GGA-PBE gives LaYO3 [P3m1] (-1.2% biaxial strain in the (11-20) plane) an E(ε) − E(0) of 2.198 meV per atom and a half-trace of the in-plane stress tensor (compression negative) of -1.812 GPa.
PET-MAD-S 1.6+D3(BJ) (machine-learned potential) gives HfO2 [Pa-3, No. 205] a bulk modulus B of 256 GPa. As measured, HfO2 (PbCl2 type, Pnma) has a bulk modulus of 340 GPa.
DFT-LDA gives Fe2La [Fd-3m, No. 227] (non-spin-polarized) (remark: doubtful: it includes the strain energy of another functional's geometry) a total energy with respect to the ferromagnetically initialised solution of 124.9 meV per Fe atom.
GGA-PBEsol predicts that ordered In0.5Ga0.5As0.75Sb0.25 [R3m, No. 160] (uniaxially strained by -0.75% along [0001]) has an average volume per atom of 26.8 Å³ per atom.
DFT-LDA predicts that RuTiHf2N4 [Pmmm, No. 47] has an E_f of -1.79 eV/atom.
GGA-PBEsol gives orthorhombic TiLa2O5 (+2% equibiaxial strain in (010)) a computed min. direct gap of 3.561 eV.
GGA-PBEsol predicts that Al2BN3 [P63mc] has a directional harmonic mean hole mass ⟨1/mh*⟩⁻¹ of 0.790 m₀.
BLYP predicts that NaCl-type KBr (remark: without LO-TO splitting) has a highest optical phonon frequency at Γ of 93 cm-1. In experiments on KBr (Fm-3m), the highest zone-centre phonon is 115 cm⁻¹ (film, far-infrared transmission).